{"compound": "NiCoIrTa", "space_group": "I-4m2, tetragonal", "system": "in the unit cell of TaIrPtNi", "method": "hybrid DFT (HSE06)", "density of states within about 0.2 eV of the Fermi level [states/eV per atom]": 0.328, "spin polarisation near the Fermi level [%]": -54.07, "largest spin moment on one atom [μB]": 1.970}
{"compound": "InGaS2Se", "space_group": "Cm", "system": "+0.75% biaxial strain in the (001) plane", "method": "r²SCAN+SOC", "calculated band gap [eV]": 0.8}
{"compound": "ordered CuIn0.5Ga0.5Te2", "space_group": "I-42m, tetragonal", "system": "(001)-plane biaxial strain: +1.5%, cell clamped out of plane", "method": "PET-MAD-S 1.6 (machine-learned potential)", "remark": "without LO-TO splitting", "highest zone-center phonon [cm-1]": 202}
{"compound": "GaPdMg", "space_group": "P-6m2, hexagonal", "method": "BEEF-vdW", "resistivity times mean free path, ρλ (in the basal plane) [10⁻¹⁶ Ω m²]": 10.34, "resistivity times mean free path, ρλ (along c) [10⁻¹⁶ Ω m²]": 21.29}
{"compound": "IrSrGe2", "space_group": "R-3m, rhombohedral", "system": "biaxially strained by +2.25% in the (0001) plane", "method": "DFT (LDA)", "density of states within about 0.2 eV of the Fermi level [states/eV per atom]": 0.661, "mean Fermi velocity [10⁵ m/s]": 4.045, "energy relative to the unstrained cell [meV/atom]": 14.23, "mean in-plane stress, positive in tension [GPa]": 4.988}
{"compound": "rock-salt TiN", "space_group": "Fm-3m", "system": "+1.2% biaxial strain in the (111) plane", "method": "DFT (LDA)", "density of states within about 0.2 eV of the Fermi level [states/eV per atom]": 0.406, "mean Fermi velocity [10⁵ m/s]": 7.159, "Drude plasma energy (mean over directions) [eV]": 7.863, "Drude plasma energy (in the basal plane) [eV]": 7.806, "Drude plasma energy (along c) [eV]": 7.974, "resistivity times mean free path, ρλ (mean over directions) [10⁻¹⁶ Ω m²]": 5.940, "experimental value": "unstrained TiN (Fm-3m): plasma energy 7 eV"}
{"compound": "CsClF6", "space_group": "R-3", "system": "+0.8% biaxial strain in the (0001) plane", "method": "r²SCAN+D3(BJ)-ATM", "energy relative to the unstrained cell [meV/atom]": 0.265, "mean in-plane stress, positive in tension [GPa]": 0.302}
{"compound": "Sn3Co6V2Ti", "space_group": "Immm, orthorhombic", "method": "DFT (r2SCAN)", "density of states within about 0.4 eV of the Fermi level [states/eV per atom]": 0.413, "spin polarisation near the Fermi level [%]": 96.02, "largest spin moment on one atom [μB]": 1.226}
{"compound": "ordered Cs0.6Li0.4I", "space_group": "Imm2, orthorhombic", "method": "hybrid DFT (HSE06)", "calculated band gap [eV]": 4.7}
{"compound": "Al3BN4", "space_group": "P-43m", "system": "at 4.5 GPa", "method": "DFT (r2SCAN)", "volume [Å³/atom]": 9}
{"compound": "B1 sodium bromide", "system": "at 1.5 GPa", "method": "PET-OMat-S+D3(BJ) (machine-learned potential)", "volume [Å³/atom]": 24, "experimental value": "NaBr (Fm-3m) at ambient pressure: volume 26.64 Å³/atom (diffraction)"}
{"compound": "MnCoNiMg", "space_group": "F-43m", "method": "DFT (PBEsol)", "volume [Å³/atom]": 12}
{"compound": "Zn3Sr2O5", "space_group": "Immm, orthorhombic", "method": "DFT (r2SCAN)", "hole mass (harmonic mean over directions) [m_e]": 1.274, "shear modulus (Hill average) [GPa]": 58.00, "Young's modulus (Hill average) [GPa]": 150.5, "Poisson's ratio (Hill average)": 0.297, "longitudinal speed of sound in a polycrystal [km/s]": 5.883}
{"compound": "Al2Rh3Mo", "space_group": "P4/mmm, tetragonal", "method": "hybrid DFT (HSE06)", "lowest optical phonon at the zone centre (negative if imaginary) [cm⁻¹]": 118.8}
{"compound": "ferroelectric lithium metaniobate", "system": "[0001]–[1-100] shear strain: +2.4%", "method": "PBEsol+DMFT", "largest lasting moment of a d shell in the paramagnet [μB]": 0.042, "largest instantaneous moment of a d shell [μB]": 1.359}
{"compound": "rutile chromium(IV) oxide", "method": "DFT (PBEsol)", "remark": "not the ground state", "density of states within about 0.2 eV of the Fermi level [states/eV per atom]": 0.718, "largest spin moment on one atom [μB]": 1.476}
{"compound": "PdBi2", "space_group": "I4/mmm, tetragonal", "method": "DFT (r2SCAN)", "volume [Å³/atom]": 25, "experimental value": "volume 24.46 Å³/atom (diffraction)"}
{"compound": "ZnPt3Sr2", "space_group": "R-3m, rhombohedral", "method": "DFT (r2SCAN)", "volume [Å³/atom]": 20}
{"compound": "ZnCdMgO3", "space_group": "P3m1, trigonal", "method": "DFT (PBEsol)", "remark": "without LO-TO splitting", "highest zone-center phonon [cm-1]": 589}
{"compound": "InCu4Ca", "space_group": "F-43m, cubic", "method": "SevenNet-0 (machine-learned potential)", "volume [Å³/atom]": 16}
{"compound": "ordered SnS1.25Te0.75", "space_group": "P3m1, trigonal", "method": "rVV10", "elastic constant C33 [GPa]": 32.42, "elastic constant C44 [GPa]": 6.17, "Poisson's ratio (Hill average)": 0.349}
{"compound": "GaCu2Mg", "space_group": "P4/mmm, tetragonal", "system": "[100]–[001] shear strain: +2.4%", "method": "DFT (PBEsol)", "remark": "without LO-TO splitting", "highest zone-center phonon [cm-1]": 308}
{"compound": "CuAt", "space_group": "F-43m, cubic", "method": "hybrid DFT (HSE06)", "calculated smallest direct gap [eV]": 1.318}
{"compound": "CaCd2Zn2Te5", "space_group": "R3m", "system": "+1.5% uniaxial strain along [0001]", "method": "DFT (r2SCAN)", "lowest optical phonon at the zone centre (negative if imaginary) [cm⁻¹]": 13.21}
{"compound": "AlInCuLiS4", "space_group": "I-4, tetragonal", "method": "PET-OMAD-S+D3(BJ) (machine-learned potential)", "formation energy [eV/atom]": -1.0}
{"compound": "In2Mg2ScBa", "space_group": "P-3m1, trigonal", "method": "r²SCAN-L", "formation energy [eV/atom]": -0.3}
{"compound": "In2GdRbI6", "space_group": "R3, rhombohedral", "method": "DFT (PBEsol)", "magnetic moment [μB/atom]": 0.7}
{"compound": "ZnCd5Se3Te3", "space_group": "P3m1, trigonal", "method": "r²SCAN+D4", "volume [Å³/atom]": 31}
{"compound": "ScCuSn", "space_group": "P63mc", "method": "PET-OMAD-S (machine-learned potential)", "formation energy [eV/atom]": -0.6}
{"compound": "MoHfS3Te", "space_group": "P3m1, trigonal", "system": "biaxially strained by +1.6% in the (0001) plane", "method": "optPBE-vdW", "calculated band gap [eV]": 0.0}
{"compound": "TaS2H", "space_group": "R3m, rhombohedral", "method": "rev-vdW-DF2", "electron effective mass [m_e]": 0.66}
{"compound": "Li2LaAlO4", "space_group": "I-42m", "method": "evGW0@r²SCAN", "calculated smallest direct gap [eV]": 7.678}